DFT results

| crystal | symmetry | system | functional | remark | result | experimental value |
|---|---|---|---|---|---|---|
| S1 Se1 W1 | P-6m2 | -2.4% (0001) biaxial strain | PBE+D3(BJ) | - | harmonic mean of the directional hole effective masses 1.036 mₑ; E(ε) − E(0) 18.81 meV per atom; average in-plane stress (tensile positive) -6.990 GPa | - |
| Ge2 S5 Sb1 Sc1 | P3m1 | - | LDA | - | harmonic mean of the directional hole effective masses 0.513 mₑ | - |
| gamma-Mg2SiO4 | - | - | mBJ | doubtful | harmonic mean of the directional hole effective masses 3.166 mₑ | - |
| H2 K1 O3 P1 S1 | Cm | (100) plane strained biaxially by +3%, remaining dimensions unchanged | GGA-PBEsol | doubtful | harmonic mean of the directional hole effective masses 8.504 mₑ | - |
| Cu1 Mn1 O2 | P-1 | under 10 GPa | LDA+U | - | harmonic mean of the directional hole effective masses 1.786 mₑ; maximum spin magnetic moment on a single atom 3.658 μB | Cu1 Mn1 O2 (triclinic low-temperature crednerite (C-1 setting), P-1) at ambient pressure: ordered moment 3.03 μB (for Mn, 4 K, neutron powder diffraction) |
| Na2 Te4 Zn3 | P-43m | - | LDA | - | harmonic mean of the directional hole effective masses 0.237 mₑ | - |
| ordered Mg0.5Zn0.5In2O4 | F-43m | -1% (001) biaxial strain | GGA-PBE | doubtful | harmonic mean of the directional hole effective masses 1.645 mₑ | - |
| Ag2PbBiI | P3m1 | - | rev-vdW-DF2 | doubtful: the gap is so narrow that the bands may be inverted | harmonic mean of the directional hole effective masses 0.298 mₑ | - |